Within HSE06 hybrid DFT, a neutral Mo monovacancy (V_{Mo}) in Mo2ZnMgN4 [#164] (32-atom cell) (remark: doubtful: the moment doesn't fit the electron count, so bands are partly filled on this k-mesh) is found to have a computed occupied-unoccupied gap of 0.000 eV, a net spin magnetisation per cell of 0.500 Bohr magnetons and a largest atomic spin magnetic moment of 0.122 Bohr magnetons. S substituting for O (site 3 of 3) in La2ZnTiO6 [P21/c] (1 in 24) was studied in r2SCAN meta-GGA (remark: doubtful: the cell isn't fully relaxed), where its computed widest band gap in the vicinity of the Fermi level equals 3.013 eV and its computed occupied-unoccupied gap equals 3.013 eV. Experiment gives undoped La2ZnTiO6 (P21/c) a band gap of 3.9 eV (powder, diffuse reflectance). Within GGA-PBEsol, a film with its surfaces parallel to the (101) planes of AlCr4V (about 8 Å thick, with Fe for the outermost Cr) is found to have an avg. NN distance r_NN of 2.388 Å, a height difference Δz between the highest and lowest atoms of 6.921 Å and a nearest-neighbour distance from a substitution site to the rest of the slab of 2.246 Å. The (110) face of AlNi2Mo [#123] (5.7 Å film) was studied in MS-B86bl, where its density of electronic states g(E) within roughly 0.2 eV on either side of the Fermi level equals 0.768 states/eV per atom. The (100) face of Ca2CdAsBi [#36] (8.9 Å film) was studied in HSE06 hybrid DFT, where its E_vac − E_VBM equals 3.88 eV. FeNaFr2Cl6 [#225] was studied in GGA-PBEsol, where its largest atomic spin magnetic moment equals 3.899 Bohr magnetons. A neutral Si monovacancy (V_{Si}) in Ni9SiSb2 [#123] (48-atom cell, from the pure elements) was studied in GGA-PBEsol, where its E_form equals 3.19 eV. A neutral Cu-on-In antisite defect (Cu_{In}) in copper indium sulfide [#160] (28-atom cell) was studied in r2SCAN meta-GGA, where its average outward movement of the atoms coordinating the defect site equals -0.167 Å and its maximum host-atom displacement Δr_max equals 0.190 Å. A neutral Pt-on-Nb antisite defect (Pt_{Nb}) (site 2 of 6) in PtRuNb14 [#65] (32-atom cell, from the pure elements) was studied in r2SCAN meta-GGA, where its E_form equals -1.67 eV. The (001) face of VTi2O6 [#58] (12.4 Å film) was studied in r2SCAN meta-GGA, where its surface energy per unit area equals 1.77 J m-2. Within HSE06 hybrid DFT, the (001) face of Pd5V4 [#139] (3.7 Å film) is found to have a computed E_gap of 0.00 eV. Within SevenNet-0 (machine-learned potential), Zn6PdSc2 [#12] (remark: doubtful: it relaxed to a cell whose proportions differ from the given one's by over 8%) is found to have a modulus of rigidity (Hill average) of 9.80 GPa, a Young's modulus (Voigt–Reuss–Hill average) of 28.26 GPa, a polycrystalline Poisson's ratio ν (Hill average) of 0.442, an isotropic aggregate V_P of 3.846 km s⁻¹, a polycrystalline transverse sound velocity of 1.238 km s⁻¹ and a Debye temperature from elastic constants of 163.2 K.